First-principles data

Task: estimate the hybrid DFT (HSE06) result for CaTiPt2Sn in I-4m2.
Answer: calculated energy band gap 0.00 eV

Task: estimate the hybrid DFT (HSE06) result for WMo₂Mn in Imm2.
Answer: calculated energy band gap 0.00 eV

Q: What does hybrid DFT (HSE06) give for In₂PSb in R3m?
A: The G_VRH is 27.51 GPa, the aggregate Young's modulus Y (VRH) is 70.43 GPa, the second-order elastic constant C11 is 93.74 GPa, the second-order elastic constant C12 is 34.17 GPa, the second-order elastic constant C13 is 29.91 GPa and the second-order elastic constant C33 is 105.7 GPa.

Task: estimate the PBEsol+DMFT result for Ta₂NiIrPt₂Zn₂ in C222.
Answer: calculated energy band gap 0.00 eV

Task: estimate the DFT (r2SCAN) result for Ba₂ReH₇ in Cm (-0.8% (001) biaxial strain) (remark: without LO-TO splitting).
Answer: ω_max(Γ) 2023 cm-1

Q: What does DFT (r2SCAN) give for MgNi₂Ga in P4/mmm (cell parameters taken from MgPd₂Ga)?
A: The near-Fermi-level density of states (DOS, window half-width ≈ 0.2 eV) is 0.478 states/eV per atom, the average v_F is 5.230 10⁵ m/s, the spin polarization near E_F is -10.37 % and the highest spin magnetic moment among all atomic sites is 0.277 μ_B.

Task: estimate the Stillinger-Weber (force field) result for 15R-zinc sulfide in R3m (+1.5% (0001) biaxial strain).
Answer: atomic volume 20.0 Å^3/atom
In experiments on unstrained ZnS (15-layer polytype, R3m), the volume is 19.85 Å³/atom (diffraction).

Q: What does DFT (r2SCAN) give for NaCdIrH6 in F-43m?
A: The m_h* (harmonic average over directions) is 1.075 m₀.

Q: What does DFT (r2SCAN) give for Co₃Ge in Pm3̄m (remark: doubtful: the cells may be in different spin or electronic states, so their differences needn't come from the stated change)?
A: The magnetic moment per atom is 1.21 μB/atom.

Task: estimate the DFT-PBEsol result for Ga3AlNSb3 in Cm.
Answer: formation enthalpy -0.04 eV/atom

Task: estimate the DFT-PBEsol result for CsTaOBrF₃ in P1 (remark: doubtful).
Answer: effective mass of electrons 1.84 m₀

Q: What does SG4 give for Ta₃NbCo₄Ge₄ in P4̄3m ([110] axis strained uniaxially by +1%)?
A: The atomic volume is 15.0 Å^3/atom.